{"formula": "Co5MoNbW", "sg": "Amm2", "xc": "PET-OMat-S (machine-learned potential)", "volume [Å³/atom]": 12.6}
{"formula": "2H-NbSe2", "case": "+1.5% uniaxial strain along [1-100]", "xc": "HSE06+D3(BJ)", "volume [Å³/atom]": 20.7, "lab value": "unstrained NbSe2 (P63/mmc): volume = 21.44 Å³/atom (diffraction)"}
{"formula": "GeMo3Nb3Sn", "sg": "R3", "xc": "HISS", "volume [Å³/atom]": 16.4}
{"formula": "D0a NbNi3", "case": "+0.75% shear strain between [010] and [100]", "xc": "HSE06 hybrid DFT", "computed band gap [eV]": 0.00}